Computed values

Sn4HgSe5 in #139
functional: DFT (r2SCAN)
formation energy from the elements: -0.35 eV per atom

Zr5Al3C in P63/mcm
functional: DFT (PBEsol)
formation energy from the elements: -0.54 eV per atom

MgIrRuCoC in Pmmm
functional: r2SCAN+rVV10
formation energy from the elements: 0.01 eV per atom

LiAg2PS4 in I-42m
functional: DFT (LDA)
remark: doubtful: it includes the strain energy of another functional's geometry
formation energy from the elements: -0.51 eV per atom

CaFeNiSi2 in C2
functional: DFT (r2SCAN)
formation energy from the elements: -0.47 eV per atom

Mg3NbAu4 in #123
functional: SCAN
formation energy from the elements: -0.62 eV per atom

CdI2-type SiS2 in #164
functional: r2SCAN+D4
formation energy from the elements: -0.71 eV per atom
measured: SiS2 (Ibam): formation enthalpy = -250 kJ/mol (298 K, thermochemical tables)

C4H8N2O2Se in #2
functional: r2SCAN+D3(BJ)
formation energy from the elements: -0.15 eV per atom

Pd4Te3SeCl8 in #8
functional: DFT (LDA)
remark: doubtful: it includes the strain energy of another functional's geometry
formation energy from the elements: -0.66 eV per atom

Sc3RuIr2Ga3 in #189
functional: DFT (PBEsol)
formation energy from the elements: -0.78 eV per atom

Cd2LuSbO6 in #12
functional: AM05
remark: doubtful: it includes the strain energy of another functional's geometry
formation energy from the elements: -1.89 eV per atom

V2PdAgS4 in #149
functional: DFT (r2SCAN)
formation energy from the elements: -0.82 eV per atom

SrRh2SiGe in #107
functional: hybrid DFT (HSE06)
formation energy from the elements: -1.00 eV per atom

Ba2CdH6 in #139
functional: RPA@r2SCAN
formation energy from the elements: -0.38 eV per atom

Na3Ag3Zn2NiO6 in #157
functional: DFT (PBEsol)
formation energy from the elements: -0.79 eV per atom

Ru7RhNi2 in #156
functional: optB86b-vdW
remark: doubtful: it includes the strain energy of another functional's geometry
formation energy from the elements: 0.06 eV per atom

Au5NiAs in P4/mmm
functional: DFT (PBEsol)
formation energy from the elements: 0.15 eV per atom

FeNiAl2 in #123
functional: DFT (r2SCAN)
formation energy from the elements: -0.43 eV per atom
measured: AlFe0.5Ni0.5 (alloy, Pm-3m): formation enthalpy = -89 kJ/mol (high-temperature direct synthesis calorimetry)

TaMnPd6 in #123
functional: DFT (r2SCAN)
formation energy from the elements: -0.49 eV per atom

Ti3Pd2PtIn3 in P-62m
functional: DFT (r2SCAN)
formation energy from the elements: -0.54 eV per atom

Ga5N2P2As in #44
functional: hybrid DFT (HSE06)
remark: doubtful: it includes the strain energy of another functional's geometry
formation energy from the elements: -0.31 eV per atom

ZrNi8 in #139
functional: DFT (r2SCAN)
formation energy from the elements: -0.13 eV per atom

Nb3WPt4Si4 in #6
functional: DFT (PBEsol)
formation energy from the elements: -0.72 eV per atom

ordered In0.5Al0.5P0.75Sb0.25 in #8
functional: DFT (PBEsol)
formation energy from the elements: -0.28 eV per atom